DFT results

GeSi3O8 [Immm], +3% biaxial strain in the (010) plane
functional: HSE06@PBE
calculated E_g (direct): 4.907 eV

BaSrHfZrO6 [Pmmm, no. 47]
functional: B3LYP
calculated E_g (direct): 5.429 eV

MgZnSc4O8 [F-43m, no. 216], +2.4% strain along the [001] axis, no transverse cell relaxation
functional: GLLB-SC
calculated E_g (direct): 6.455 eV

RbO4I [F-43m, no. 216], under 6 GPa
functional: PBE0
calculated E_g (direct): 4.200 eV

zinc-blende AlAs [F-43m], -0.5% biaxial strain in the (001) plane
functional: HSE06@PBE
calculated E_g (direct): 2.567 eV
measured: unstrained AlAs (zincblende, F-43m): smallest direct gap 3.03 eV (300 K, excitonic gap, high impurity content, photoluminescence)

Al2TeSe [R3m]
functional: DFT-PBE
calculated E_g (direct): 1.268 eV

SiGe [I-4m2, no. 119]
functional: DFT-PBE
calculated E_g (direct): 0.563 eV

Ga8Te3Se3S2 [P3m1]
functional: HSE06@PBE
calculated E_g (direct): 0.714 eV

GeBi2Te4, sheet
functional: DFT-HSE06
calculated E_g (direct): 1.502 eV

ZnHgBr4, ultrathin sheet
functional: HSE06@PBE
calculated E_g (direct): 3.261 eV

CdZn3O4 [Pm], -1% uniaxial strain along [010]
functional: DFT-PBEsol
calculated E_g (direct): 0.228 eV
measured: CdZn3O4 (alloy, P63mc): band gap 2.46 eV (film, near-band-edge luminescence)

LuYTa2O8 [C2, no. 5]
functional: HSE06@PBE
calculated E_g (direct): 6.163 eV